DFT results

formula  space group  case  functional  remark  result  experimental value
rhombohedral AlLiC<sub>2</sub>O<sub>6</sub>  R-3  -  DD-r2SCANH  -  calculated direct band gap 9.500 eV  -
rhombohedral Ga<sub>6</sub>InP<sub>7</sub>  R3m  +2% biaxial strain in the (0001) plane  r2SCAN+rVV10  -  calculated direct band gap 1.308 eV  -
rhombohedral Sc<sub>3</sub>BiS<sub>2</sub>Te<sub>4</sub>  R3m  -  HISS  -  calculated direct band gap 1.923 eV  -
Cd4HgSTe4  R3m  -  PBEsol+D3  doubtful: the gap is so narrow that the bands may be crossed or inverted  calculated direct band gap 0.015 eV  -
IF3  Cmc21  -  HSE06+D3(BJ)  -  calculated direct band gap 3.857 eV  -
A-La<sub>2</sub>O<sub>3</sub>  -  +1.6% biaxial strain in the (10-10) plane  DD-r2SCANH  -  calculated direct band gap 6.122 eV  La2O3 (C-form, Ia-3): optical gap 5.6 eV (film, onset of strong absorption, UV absorption edge)
orthorhombic HfGeO<sub>4</sub>  Pmn2<sub>1</sub>  -  DSH  -  calculated direct band gap 4.881 eV  -
tetragonal BiTl<sub>2</sub>OF<sub>5</sub>  I4mm  -  hybrid DFT (HSE06)  -  calculated direct band gap 3.663 eV  -
antifluorite Li<sub>2</sub>O  -  +4.5% uniaxial strain along [001]  hybrid DFT (HSE06)  -  calculated direct band gap 6.832 eV; strain energy 10.52 meV/atom; axial stress under uniaxial loading (tensile positive) 9.352 GPa  -
tetragonal Ta<sub>2</sub>CaO<sub>6</sub>  P4/mmm  on the lattice of SrTa2O6  hybrid DFT (HSE06)  -  calculated direct band gap 4.176 eV  -
hexagonal ScKTe<sub>2</sub>  P6<sub>3</sub>/mmc  -  DFT (LDA)  -  calculated direct band gap 1.205 eV  -
Zn4Se3Te  R3m  -  hybrid DFT (HSE06)  -  calculated direct band gap 1.493 eV  -
monoclinic Zn<sub>2</sub>Mg<sub>2</sub>OTe<sub>3</sub>  Cm  -  B3LYP  -  calculated direct band gap 1.089 eV  -
orthorhombic ordered In<sub>0.25</sub>Al<sub>0.75</sub>P<sub>0.25</sub>As<sub>0.75</sub>  Pmm2  -1% uniaxial strain along [010]  DD-r2SCANH  -  calculated direct band gap 2.227 eV  -
trigonal HgCd<sub>2</sub>S<sub>2</sub>Te  P3m1  -  hybrid DFT (HSE06)  -  calculated direct band gap 0.203 eV; Hill shear modulus 16.79 GPa; VRH Young's modulus 45.31 GPa; C<sub>11</sub> 77.04 GPa; C<sub>12</sub> 37.25 GPa; C<sub>13</sub> 34.03 GPa  -
MgCd2WO6  R3  -  hybrid DFT (HSE06)  -  calculated direct band gap 4.076 eV  -
orthorhombic CsBrF<sub>2</sub>  Pnnm  +1.5% biaxial strain in the (010) plane  hybrid DFT (HSE06)  -  calculated direct band gap 5.276 eV  -
orthorhombic ordered Mg<sub>0.25</sub>Cd<sub>0.5</sub>Zn<sub>0.25</sub>Se  Pmm2  -  DD-r2SCANH  -  calculated direct band gap 2.656 eV  -
rhombohedral ordered Mg<sub>0.25</sub>Zn<sub>0.75</sub>S<sub>0.75</sub>Se<sub>0.25</sub>  R3m  -  DD-RSH-CAM  -  calculated direct band gap 3.870 eV  -
monoclinic TiZr<sub>2</sub>SSe<sub>5</sub>  Cm  at 1 GPa  HSE06+D3(BJ)  -  calculated direct band gap 0.656 eV  -
Ga3Al2P2Sb3  R3m  -  B3LYP  -  calculated direct band gap 0.998 eV  -
rhombohedral CdPb<sub>4</sub>STe<sub>4</sub>  R3m  +1.2% shear strain between [11-20] and [1-100]  HSE12s+SOC  -  calculated direct band gap 0.499 eV; strain energy -1.217 meV/atom; shear stress σ<sub>s</sub> -0.114 GPa  -
Na3TaSe4  I-42m  -  SCAN  -  calculated direct band gap 2.845 eV  -
zinc-blende BeS  F-43m  -  r2SCAN+D3(BJ)  -  calculated direct band gap 6.221 eV  -
monoclinic ordered Ta<sub>0.25</sub>Nb<sub>0.75</sub>NO  Cm  -  r2SCAN+D3(BJ)  -  calculated direct band gap 2.325 eV  -
trigonal ordered In<sub>0.25</sub>Al<sub>0.75</sub>N  P3m1  at 8 GPa  hybrid DFT (HSE06)  -  calculated direct band gap 2.695 eV  -
cuprite Cu<sub>2</sub>O  -  +3% biaxial strain in the (110) plane, other dimensions held  PBE0  -  calculated direct band gap 2.623 eV  unstrained Cu2O (cuprite, simple cubic, Pn-3m): band gap 2.12 eV (300 K, time-resolved two-photon photoemission)
trigonal GeSb<sub>4</sub>Se<sub>7</sub>  P-3m1  +1.5% shear strain between [1-100] and [0001]  HISS  -  calculated direct band gap 0.489 eV  -
orthorhombic PtK<sub>2</sub>Se<sub>2</sub>  Immm  -  hybrid DFT (HSE06)  -  calculated direct band gap 2.617 eV  -
trigonal SnZn<sub>2</sub>S<sub>2</sub>Se  P3m1  -  HSEsol  -  calculated direct band gap 1.993 eV; hole conductivity effective mass (directional harmonic mean) 0.583 m_e  -
tetragonal Zn<sub>2</sub>GeO<sub>4</sub>  I-42m  -  HLE17  -  calculated direct band gap 3.644 eV  Zn2GeO4 (R-3): band gap 4.4 eV (powder, diffuse reflectance)
BaCaPd2O6  Amm2  -  mBEEF  -  calculated direct band gap 0.950 eV  -